crystal & space group & functional & volume per atom [Å3/atom] & experimental value \\
\hline
RuYSi & P4/nmm, tetragonal & r2SCAN meta-GGA & 19 & - \\
Ti$_{2}$MgCON & P4/nmm, tetragonal & r2SCAN meta-GGA & 10 & - \\
Cu$_{21}$Mn$_{3}$Si$_{3}$O$_{32}$P$_{5}$ & P1, triclinic & r2SCAN meta-GGA & 12 & - \\
double perovskite NbLuBa$_{2}$O$_{6}$ & - & r2SCAN meta-GGA & 15 & - \\
InTl$_{3}$Ca$_{2}$N & P3m1, trigonal & r2SCAN+rVV10 & 25 & - \\
Ge$_{5}$Si$_{67}$As$_{6}$ & Cm, monoclinic & HSE06 hybrid DFT & 21 & - \\
AlLaLi$_{2}$O$_{4}$ & P3$_{1}$21, trigonal & HSE06 hybrid DFT & 11 & - \\
Sn$_{9}$In$_{9}$Au$_{17}$Ni & P31m, trigonal & r2SCAN meta-GGA & 22 & - \\
Cu$_{3}$LiSiTe$_{4}$ & P-43m, cubic & GGA-PBEsol & 23 & - \\
titanium(IV) oxide & C2/m, monoclinic & HSE06 hybrid DFT & 12 & TiO2 (P42/mnm): volume = 10.40 Å³/atom (diffraction) \\
Ag15Hg2Al15O32 & Cm & r2SCAN meta-GGA & 11 & - \\
Mg2In3As3Te2 & Imm2 & r2SCAN+rVV10 & 30 & - \\